Simulation summary

Formula  Space group  Case  measured  Method  Remark  Conduction-band effective mass [m0]
ordered HfS1.5Se0.5  P3m1, #156  (0001)-plane biaxial strain: -1.5%  -  PBE  -  0.48
TiSiO4  Cmmm, #65  -  -  r²SCAN  -  0.87
ordered W0.5Mo0.5O3  P21/m, #11  uniaxial strain ∥ [001]: -3%  -  rev-vdW-DF2  -  0.53
Ge2PBr  -  nanosheet, -2% in-plane biaxial strain  -  PBEsol  doubtful  0.38
ordered PbSe0.5Te0.5  P3m1, #156  -  -  PBE  -  0.74
ScBN2  Pna21, #33  -  -  PBE  -  0.99
SrTiO3  Amm2  on the lattice of BaTiO3  SrTiO3 (Pm-3m): electron mass = 1.5 mₑ (a cyclotron mass, at a low temperature, by quantum oscillations, on electron-doped single crystals)  SCAN  -  0.80
Ca2ZrTiO6  Pmm2, #25  -  -  r²SCAN  doubtful  1.07
Ag2Cu2OS  Cmm2, #35  uniaxial strain ∥ [100]: -2%  -  PBE  -  0.61
ordered CdS0.5Se0.5  P3m1, #156  uniaxial strain ∥ [11-20]: +1%  -  PBEsol  -  0.08
Hf2ZrSnO8  P-4m2, #115  -  -  PBE  -  0.44
InGa2N3  Imm2, #44  -  -  PBE  -  0.07
alpha-Ge3N4  -  (10-10)-plane biaxial strain: -2%  -  r²SCAN  -  0.27
ordered MgS0.875Se0.125  P3m1, #156  -  -  PBEsol  -  0.25
Pb8S6SeTe  R-3m, #166  uniaxial strain ∥ [0001]: -0.5%  -  PBE  doubtful  0.15
In3Al2P5  Imm2  -  -  PBEsol  -  0.12
cubic PbZrO3  -  -  -  PBE  -  0.28
Rb2KAsF6  Fm-3m, #225  -  -  optB88-vdW  doubtful  1.27
Cd2Zn2Se2TeS  P31m, #157  -  -  PBE+D3(BJ)  -  0.09
alpha-V2O5  Pmmn, #59  +3% (100) biaxial strain, out-of-plane dimension fixed  -  PBE  -  3.39
SnSi2Ge3  I-4m2, #119  -  -  WC  doubtful: the gap is so narrow that the bands may be inverted  0.07
BiSbTe3  -  nanosheet  -  PBEsol  -  0.09
monoclinic HfO2  P21/c  -  -  GLLB-SC  -  1.41
RbLiSr2Cl6  P4/mmm, #123  at 3 gigapascals  -  PBE  -  0.58
CsLuTi2O6  Amm2, #38  -  -  AM05  -  1.69
ordered In0.6Ga0.4P  R3m, #160  -  -  PBEsol  -  0.07
In4GaP5  R3m  -  -  LDA  doubtful: the gap is so narrow that the bands may be inverted  0.04
ordered ZnSe0.5Te0.5  P3m1, #156  -  -  revPBE  -  0.09
Sc3AlO6  R3, #146  -  -  optB86b-vdW  doubtful  2.66
CuYOS  R3m  -  -  optB88-vdW  -  0.32
GaBP2  P-4m2, #115  -  -  PBE  -  0.26
Na4BN2Cl  P4/mmm, #123  lattice fixed to that of Ag4BN2Cl  -  PBEsol  -  0.61